Benchmark for Cs3BS3 (P21/c)

### Volume
| source | value | notes |
|---|---|---|
| r²SCAN | 34.09 Å³/atom | calculated |
| r2SCAN+rVV10 | 32.44 Å³/atom | calculated |
| HSE | 34.93 Å³/atom | calculated |
| measured | 33.02 Å³/atom | diffraction |